Compound & Symmetry & System & measured & Functional & Remark & Result \\
\hline
RbCl$_2$F & P4/mmm, No. 123 & - & - & HSE06 & - & calculated smallest direct gap 4.005 eV \\
ordered ZnSi$_{0.5}$Ge$_{0.5}$P$_{0.5}$As$_{1.5}$ & P1, No. 1 & - & - & WC & - & mean atomic volume 22 Å³ per atom \\
OsSb$_4$ & C222$_1$, No. 20 & - & - & TPSS & - & calculated band-gap energy 0.4 eV \\
ZrGe & Pnma, No. 62 & - & band gap = 0 eV (metallic, no gap) & AM05 & - & calculated band-gap energy 0.0 eV \\
Al$_2$VAsO$_8$ & F-43m, No. 216 & - & - & PBEsol & - & directionally averaged hole effective mass (harmonic mean) 1.580 m_0; isotropic shear modulus μ (Hill approximation) 58.16 GPa; Young's modulus E in the Hill approximation 159.1 GPa; max. Γ phonon freq. (computed cell) 995.7 cm^-1; AlVO$_4$–AlAsO$_4$ mixing energy (Fd-3m endmembers as reference) 0.378 meV per atom; VRH Poisson's ratio 0.368 \\
Ca$_4$Bi$_6$O$_{13}$ & Amm2, No. 38 & at 5 GPa & - & PBEsol & without LO-TO splitting & ω$_{max}$(Γ) 659 cm^-1 \\
ordered Mg$_{0.5}$Zn$_{0.5}$S$_{0.75}$Te$_{0.25}$ & Cmmm, No. 65 & - & - & AM05 & - & lowest optical phonon frequency at Γ (imaginary shown as negative) -94.00 cm^-1 \\
Cd4MgBeSe5Te & Cm & - & - & HSE06 & - & D$_{calc}$ 5.080 g/cm3; mean nearest-neighbour (NN) spacing 2.511 Å; cell length a 15.88 Å; b 4.230 Å; lattice constant c 10.16 Å; lattice parameter β (conventional cell) 105.7 deg \\
MgCd$_2$S$_2$Se & I-4m2, No. 119 & +2.4% (001) biaxial strain & - & LDA & - & strain energy 3.797 meV per atom; average in-plane normal stress (+ tensile, − compressive) 1.035 GPa \\
Ag$_2$ZnSiS$_2$Se$_2$ & Fmm2, No. 42 & - & - & LDA & - & calculated band-gap energy 0.3 eV \\
Y2Ir6B & Fm-3m & - & - & r²SCAN+rVV10 & - & calculated band-gap energy 0.0 eV \\
NaMnO$_2$ & P2/c, No. 13 & - & NaMnO2 (C2/m): ordered moment = 2.92 μB (for Mn, neutron powder diffraction) & HISS & - & largest on-site spin moment 3.478 μB \\
LuAlCO & P63mc & - & - & PET-MAD-S 1.6 (machine-learned potential) & - & elastic stiffness c44 117.5 GPa; VRH Poisson's ratio 0.220; v$_L$ (polycrystal) 6.421 km/s; transverse acoustic velocity v$_T$ in polycrystalline form 3.849 km/s; Debye temperature from elastic wave velocities 544.4 K \\
Cd6Te5Se & Cm & - & - & HSE06 & - & mean nearest-neighbour (NN) distance of selenium for a coordination number of 4 2.708 Å; mean nearest-neighbour (NN) distance of tellurium for a coordination number of 4 2.834 Å \\
Mg$_2$LaInSi & I4mm, No. 107 & - & - & r2SCAN & - & cell length a 4.451 Å; lattice constant c 12.11 Å; D$_{calc}$ 4.573 g/cm3; mean nearest-neighbour (NN) spacing 2.824 Å \\
CuAl2-type FeGe$_2$ & - & +1.6% (110) biaxial strain & - & PBEsol & without LO-TO splitting & ω$_{max}$(Γ) 291 cm^-1 \\
La2CF2 & P-3m1 & - & - & PBEsol & - & lowest optical phonon frequency at Γ (imaginary shown as negative) 92.03 cm^-1 \\
Zn7STe6 & R-3m & - & - & r²SCAN+SOC & doubtful: it includes the strain energy of another functional's geometry & enthalpy of formation -0.3 eV atom⁻¹ \\
Ir$_2$Rh & Immm, No. 71 & - & - & LAK & - & electronic DOS in a window of about ±0.2 eV centered on the Fermi energy 0.943 states/eV per atom; average v$_F$ 5.596 10⁵ m/s \\
ordered ScAl$_{0.5}$Ga$_{0.5}$WO$_6$ & P-3, No. 147 & - & - & r2SCAN & - & enthalpy of formation -2.7 eV atom⁻¹ \\
Zr$_2$Pd$_2$AlSb & I-42d, No. 122 & - & - & DSH & - & calculated smallest direct gap 0.621 eV \\
YHfRuIr & I4/mmm, No. 139 & - & - & HSEsol & - & mean atomic volume 18 Å³ per atom \\
NiAu2In & P4/mmm & - & - & PET-OMat-S (machine-learned potential) & - & enthalpy of formation -0.1 eV atom⁻¹ \\
VMo$_3$ & Fm-3m, No. 225 & - & - & PET-OMat-S (machine-learned potential) & without LO-TO splitting & ω$_{max}$(Γ) 260 cm^-1 \\
ScPtNi$_2$ & P4/mmm, No. 123 & at 10 GPa & - & MACE-MPA-0 (machine-learned potential) & without LO-TO splitting & ω$_{max}$(Γ) 276 cm^-1 \\
Ca$_4$H$_6$BrCl & C2/m, No. 12 & +0.75% (010) biaxial strain & - & HLE16 & - & average high-frequency dielectric constant 4.135; direction-averaged n(0) 2.033 \\
Ca$_6$PtAg & Amm2, No. 38 & +2.25% strain along [010], no Poisson relaxation & - & r2SCAN & - & electronic DOS in a window of about ±0.2 eV centered on the Fermi energy 0.691 states/eV per atom; strain energy 2.197 meV per atom; uniaxial stress (+ tensile, − compressive) 0.999 GPa \\
MgCN$_2$ & R-3m, No. 166 & +2% (0001) biaxial strain & - & LDA & - & strain energy 4.738 meV per atom; average in-plane normal stress (+ tensile, − compressive) 3.443 GPa \\
NiAg$_4$Sn & C2/m, No. 12 & at the lattice parameters of PdAg$_4$Sn & - & MACE-MPA-0 (machine-learned potential) & - & lowest optical phonon frequency at Γ (imaginary shown as negative) 40.27 cm^-1 \\
ordered In$_{0.25}$Ga$_{0.25}$Al$_{0.5}$N & I-4, No. 82 & +1.5% (001) biaxial strain & - & r2SCAN & - & lowest optical phonon frequency at Γ (imaginary shown as negative) 185.0 cm^-1 \\
ordered PtIn$_{0.5}$Ga$_{0.5}$ & P4/mmm, No. 123 & - & - & MACE-MPA-0 (machine-learned potential) & - & lowest optical phonon frequency at Γ (imaginary shown as negative) 30.29 cm^-1 \\
BeS & P63/mmc & - & - & r²SCAN+rVV10 & - & calculated smallest direct gap 4.041 eV \\